Calculated properties

| formula | symmetry | case | functional | remark | result | experiment |
|---|---|---|---|---|---|---|
| Cd4HgS4Te | Cm, #8 | (001) plane strained biaxially by -1.6% | Stillinger-Weber (force field) | - | volume per atom 25.9 Å³ per atom | - |
| Cr3NbHf2N6 | P3m1 | - | r2SCAN | - | magnetization M 0.66 μB per atom | - |
| Ba2CdWO6 | Fm-3m, #225 | in the Ba2MnWO6 lattice | r2SCAN | without LO-TO splitting | top zone-centre optical mode 906 1/cm | unstrained Ba2CdWO6 (Fm-3m): highest zone-centre phonon = 845 cm⁻¹ (powder, Raman) |
| ZrPdGe | Pnma, #62 | - | HSE06 | - | volume per atom 17.0 Å³ per atom | - |
| TaTi3V6W2 | R-3m, #166 | R-3m site ordering, fraction of unlike pairs = 50% | PBEsol | - | incompressibility 191 GPa | - |
| SNF | P-421c, #114 | - | GW (G₀W₀@r2SCAN) | - | calculated band-gap energy 5.94 eV | - |
| C18H10F2N2O4 | P21/c | - | rVV10 | - | lattice constant a 12.01 Å; lattice parameter c 17.88 Å; ρ_calc 1.689 g/cc; mean nearest-neighbour distance 1.185 Å; angle β between the conventional lattice vectors a and c 117.8 degrees | - |
| Ba2LaTaO6 | R-3, #148 | - | PBEsol | doubtful: the cell is unstable against strain in DFT | C11 167.5 GPa; C12 156.5 GPa; C13 92.58 GPa; C33 176.6 GPa; C44 -17.22 GPa | - |
| MoS2 | P63mc, #186 | - | r2SCAN+D3(BJ) | doubtful | lattice parameter c 11.92 Å | - |
| Sr3Hg2P4 | C2/m, #12 | under biaxial strain of +3% in the (010) plane, other dimensions fixed | PBEsol | - | energy difference ΔE with respect to the unstrained lattice 15.43 meV per atom; ⟨σ∥⟩ (tension positive) 3.283 GPa | - |
| TaCoNiAl5 | Pmm2, #25 | - | SCAN | - | near-Fermi-level density of states (DOS, window half-width ≈ 0.2 eV) 0.449 states/eV per atom | - |
| ScAgO2 | P3m1, #156 | - | DD-RSH-CAM+SOC | - | calculated band-gap energy 3.94 eV | ScAgO2 (R-3m): optical gap = 3.8 eV (powder, diffuse reflectance) |